| formula | symmetry | functional | cell volume per atom [Å³ per atom] | measured |
|---|---|---|---|---|
| orthorhombic Ge1 Nb2 Se1 | Imm2, orthorhombic | PBE | 17.8 | - |
| hcp Cu | P63/mmc | PBEsol | 11.4 | Cu (Fm-3m): volume 11.50 Å³/atom (diffraction) |
| hexagonal zirconium copper palladium silicide Zr3CuPd3Si2 | P-62m, hexagonal | PBEsol | 16.0 | - |
| Li4Mg3Hg | Im-3m | PBE | 19.3 | - |
| trigonal Se1 Sn3 Te2 | P-3m1, trigonal | PET-OMAD-S (machine-learned potential) | 29.3 | - |
| trigonal ruthenium cobalt nickel germanide RuCoNiGe6 | P3m1, trigonal | PET-MAD-S 1.6 (machine-learned potential) | 15.5 | - |
| monoclinic zirconium molybdenum oxide ZrMoO5 | Pm, monoclinic | r2SCAN | 13.6 | - |
| monoclinic hafnium zirconium sulfide Hf2ZrS6 | C2/m, monoclinic | PBE+D3(BJ) | 21.7 | - |
| K4HgP2 | R-3m | PBEsol | 34.9 | volume 35.78 Å³/atom (diffraction) |
| tetragonal strontium cobalt germanide SrCo2Ge2 | I4/mmm, tetragonal | PBEsol | 17.0 | - |
| cubic aluminum indium phosphide AlIn3P4 | P-43m, cubic | PBEsol | 24.0 | - |
| ScInO3 | R-3 | PBE | 12.7 | - |